Simulation summary

Task: estimate the DFT (r2SCAN) result for MoWIr6Ge8 (space group R3) (at 8 GPa).
Answer: volume per atom 14.7 Å3/atom

Task: estimate the DFT-PBEsol result for cinnabar CdTe (space group P3_121).
Answer: volume per atom 30.0 Å3/atom
In the lab, CdTe (F-43m) shows a volume of 34.01 Å³/atom (diffraction).

Task: estimate the PET-OMat-S (machine-learned potential) result for MnNi2Bi (space group P4/mmm).
Answer: Voigt–Reuss–Hill shear modulus 27.03 GPa, VRH-averaged elastic modulus E 71.89 GPa, c11 104.9 GPa, c12 29.91 GPa, c13 86.51 GPa and c33 140.6 GPa

Task: estimate the PET-OMAD-S (machine-learned potential) result for ordered GaSe0.2S0.8 (space group Immm).
Answer: Voigt–Reuss–Hill shear modulus 25.24 GPa, VRH-averaged elastic modulus E 67.32 GPa, Poisson's ratio (Voigt–Reuss–Hill average) 0.334, aggregate compressional wave velocity V_P 4.454 km/s, transverse sound velocity v_t of the polycrystalline aggregate 2.224 km/s and θ_D from the mean sound velocity 283.0 K

Q: What does DFT-PBEsol give for Ni9AlSn2 (space group I4/mmm) (56% unlike-species pairs, I4/mmm ordering)?
A: The magnetic moment is 0.04 μB per atom.

Task: estimate the r2SCAN+D3(BJ)-ATM result for Pt2Pd3Cu (space group P4/mmm) (uniaxial strain ε = +1.6% along [100]).
Answer: volume per atom 14.4 Å3/atom

Task: estimate the HSEsol result for NiCu (space group Pm-3m) (lattice fixed to that of IrCu).
Answer: magnetic moment 0.38 μB per atom

Q: What does DFT-PBEsol give for RbTiBr3 (space group P6_3/mmc)?
A: The DOS near E_F (about ±0.2 eV) is 0.540 states/eV per atom, the degree of spin polarisation around E_F is 77.61 % and the maximum local spin moment is 1.021 μB.

Q: What does DFT (r2SCAN) give for AgInP2SeS5 (space group P1)?
A: The conduction-band effective mass is 0.34 m_0.

Task: estimate the DFT-PBEsol result for ordered In0.5Ga0.5Se0.125S0.125Te0.75 (space group Pm).
Answer: E_form -0.29 eV per atom

Task: estimate the hybrid DFT (HSE06) result for ordered Rb0.5K0.5Cu2Cl2I (space group Pm) (under biaxial strain of +3% in the (100) plane).
Answer: calculated bandgap 3.42 eV

Task: estimate the DFT-PBEsol result for CrFe2Ni5 (space group I4/mmm) (-1% biaxial strain in the (001) plane) (remark: doubtful).
Answer: volume per atom 10.6 Å3/atom